With PBE0@PBE, we obtain for Sr₂HfPbO₆ (Fm3̄m) (at 4.5 GPa) a calculated band-gap energy of 5.27 eV.

With HSE06@PBE, we obtain for Pb₂P₂O₇ (P2₁/c) (+4.5% biaxial strain in the (001) plane) a calculated band-gap energy of 5.21 eV.

With DFT-PBEsol, we obtain for Bi₂Se₃ (R3̄m) a calculated band-gap energy of 0.00 eV. In the lab, Bi2Se3 (R-3m) shows a band gap of 0.27 eV (tetradymite, 298 K).

Calculations on Cd₆SSe₅ (P3m1) (+2.25% shear strain between [0001] and [11-20]) with HSE06@PBE yield a calculated band-gap energy of 1.32 eV.

With MS2, we obtain for Li (Fm-3m) (+1% biaxial strain in the (111) plane) a calculated band-gap energy of 0.00 eV. In experiments on unstrained Li (phase not stated), the band gap is 0 eV (a metal, no gap).

Calculations on VSi₅C₆ (P4̄m2) with DFT-PBEsol yield a calculated band-gap energy of 0.00 eV.

With HSEsol, we obtain for TiPtS₂Se₂ (P2/m) a calculated band-gap energy of 0.79 eV.

Calculations on Nd₂NiO₄ (I4/mmm) with PBE+U (remark: not the ground state) yield a calculated band-gap energy of 0.00 eV.

Calculations on cubic spinel ZnIn₂O₄ with DFT-PBEsol yield a calculated band-gap energy of 1.31 eV.

Calculations on HfZrSnS6 (P3m1) with HSE06@PBE yield a calculated band-gap energy of 1.71 eV.

With vdW-DF-cx, we obtain for ordered HgSe₀.₅Te₀.₅ (R3m) (at 3 GPa) a calculated band-gap energy of 0.00 eV.

With HSE06@PBE, we obtain for W₂Mo₂Se₇Te (Cm) (+1.5% biaxial strain in the (100) plane, other dimensions held) a calculated band-gap energy of 1.20 eV.

Calculations on ZrHfCN (Cm) with DFT-PBE yield a calculated band-gap energy of 0.00 eV.

Calculations on InCrO₃ (R3c) with hybrid DFT (HSE06) yield a calculated band-gap energy of 3.42 eV.

Calculations on HfSn3Te8 (P-3m1) with PBE0 yield a calculated band-gap energy of 0.00 eV.

Calculations on CaBi2SnO6 (R-3) (+0.75% biaxial strain in the (0001) plane) with AM05 yield a calculated band-gap energy of 2.87 eV.

With HSE06@PBE, we obtain for Sn₃S₄Se₂ (P3m1) (+3.6% biaxial strain in the (0001) plane) a calculated band-gap energy of 1.14 eV.

Calculations on orthorhombic SiSe₂ (Ibam) with DFT (LDA) yield a calculated band-gap energy of 1.33 eV. In experiments on SiSe2 (phase not stated), the band gap is 2.4 eV.

Calculations on hexagonal La2O3 (P-3m1) with AM05 yield a calculated band-gap energy of 3.86 eV. In the lab, it shows a band gap of 5.9 eV.

With HSEsol, we obtain for LiScS₂ (P3m1) a calculated band-gap energy of 1.53 eV.

With DFT-PBE, we obtain for ordered HgSe₀.₇₅Te₀.₂₅ (P3m1) a calculated band-gap energy of 0.00 eV.

Calculations on ScAlO₃ (R3c) (+3.6% uniaxial strain along [11-20]) with DFT-PBEsol yield a calculated band-gap energy of 4.48 eV.

Calculations on ScTaMn4 (P-6m2) (+2.4% biaxial strain in the (0001) plane, other dimensions held) with DFT-PBE yield a calculated band-gap energy of 0.00 eV.

With DFT-PBEsol, we obtain for ordered Sc₀.₅Al₀.₅N (R3̄m) a calculated band-gap energy of 0.70 eV.

Calculations on In4GaAlP6 (P3m1) with PBE0 yield a calculated band-gap energy of 2.03 eV.

With PBE0@PBE, we obtain for B₂Nb₂SO₇ (Cm) (-3% biaxial strain in the (010) plane, other dimensions held) a calculated band-gap energy of 3.22 eV.

With HSE06@PBE, we obtain for ordered AlSb₀.₂₅As₀.₇₅ (P4̄3m) (-0.75% biaxial strain in the (001) plane) a calculated band-gap energy of 1.31 eV.

With DFT-PBEsol, we obtain for Y3Sc2InAs6 (P3m1) a calculated band-gap energy of 0.00 eV.

With PBE0@PBE, we obtain for LiAg₇O₄ (C2/m) a calculated band-gap energy of 2.16 eV.

With hybrid DFT (HSE06), we obtain for GeSi₂O₆ (C2) a calculated band-gap energy of 6.48 eV.

With GW (G0W0@PBE), we obtain for FeSi-type RuSi (P2₁3) (remark: doubtful: the step to a band edge, which was taken from another method's bands, may not hold here) a calculated band-gap energy of 0.35 eV. In the lab, it shows a band gap of 0.31 eV (activated resistivity).

With GW (G0W0@PBE), we obtain for ordered Sn₀.₂Si₀.₈C (P3m1) (+0.8% biaxial strain in the (0001) plane) a calculated band-gap energy of 1.38 eV.